DFT results

beta-silver orthomolybdate was studied in PBE+D3 (remark: D3 may have made this false), where its energy of formation equals -1.2 eV per atom. Experimentally, it has a formation enthalpy of -840.9 kJ/mol.

AlB2-type tantalum diboride was studied in HSE06+D3, where its elastic constant C33 equals 532 GPa, its elastic constant C44 equals 262 GPa and its elastic constant C66 equals 276 GPa.

Within DFT-LDA, half-Heusler HfCoSb (F-43m) is found to have an isotropic shear modulus of 93.8 GPa, an isotropic Young's modulus of 237 GPa, an isotropic Poisson's ratio of 0.262, an elastic constant C11 of 317 GPa, an elastic constant C12 of 90.3 GPa and an elastic constant C13 of 90.3 GPa. Experiment gives it a Young's modulus of 192 GPa (half-Heusler, polycrystal, PEM).

Within r²SCANh, CdI2-type VCl2 (P-3m1) is found to have a volume of 23 Å³ per atom.

Within r²SCANh, rock salt lanthanum monosulphide (Fm-3m) is found to have a bulk modulus of 87 GPa. When it is measured, the bulk modulus is 83 GPa (fcc).

gamma-copper monobromide (F-43m) was studied in LAK, where its bulk modulus equals 45 GPa. In experiments on it, the bulk modulus is 38.7 GPa.

Within HISS, LaRhO3 (Pnma) (on the r2SCAN structure) is found to have a calculated band gap of 3.1 eV. In experiments on it, the band gap is 1.6 eV.

La₅Si₃ (I4/mcm) was studied in HSE06 hybrid DFT, where its net moment equals 0.0 μB per atom.